DFT results

DFT-LDA gives Sn2C3Si3 (R3m) a volume per atom of 15.1 A^3/atom.

DFT (PBEsol) predicts that α-Sn2P2O7 (P21/c) (-1.5% biaxial strain in the (001) plane) has a volume per atom of 14.8 A^3/atom. Experimentally, unstrained Sn2P2O7 (P-1) has a volume of 15.01 Å³/atom (93 K, diffraction).

DFT (PBE) predicts that SnFe6NdGe5 (Cmcm) has a volume per atom of 15.1 A^3/atom.

PET-OMAD-S (machine-learned potential) predicts that KCl has a volume per atom of 30.4 A^3/atom. In the lab, it shows a volume of 31.08 Å³/atom (298 K, diffraction).

SevenNet-l3i5 (machine-learned potential) predicts that Sr2Ag5Cd5 (P-6m2) has a volume per atom of 24.3 A^3/atom.

PET-MAD-S 1.6 (machine-learned potential) gives GeSi5N8 (Pm) (-2.4% biaxial strain in the (100) plane) a volume per atom of 10.4 A^3/atom.

DFT-LDA gives Ti3Co3GeSi2 (P-62m) a volume per atom of 12.5 A^3/atom.

PET-MAD-S 1.6 (machine-learned potential) predicts that Pb2Cs2Cl3Br3 (P-4m2) (at 4 GPa) has a volume per atom of 34.3 A^3/atom.

DFT-LDA predicts that HgCdS2 (R-3m) has a volume per atom of 19.4 A^3/atom.

PET-OMat-S (machine-learned potential) gives Ba2TaSnO6 (P4/mmm) (+1.2% biaxial strain in the (100) plane) a volume per atom of 15.3 A^3/atom.

PET-OMat-S+D3(BJ) (machine-learned potential) gives Al2InSc4N7 (R3m) a volume per atom of 10.6 A^3/atom.

DFT (PBEsol) gives In2ZnSe4 (Aem2) a volume per atom of 26.4 A^3/atom. As measured, In2ZnSe4 (I-4) has a volume of 26.60 Å³/atom (diffraction).

DFT (PBEsol) predicts that CdS (P63/mmc) (-1% uniaxial strain along [11-20]) has a volume per atom of 20.0 A^3/atom. Measurements on unstrained CdS (F-43m) find a volume of 24.81 Å³/atom (diffraction).

PBE+U gives AlMn2ReO6 (R3) a volume per atom of 10.7 A^3/atom.

DFT (PBEsol) predicts that AlIn4As5 (Cm) (+1.5% uniaxial strain along [010]) has a volume per atom of 27.2 A^3/atom.

DFT (PBEsol) predicts that CuMg2O3 (P-3m1) has a volume per atom of 9.3 A^3/atom.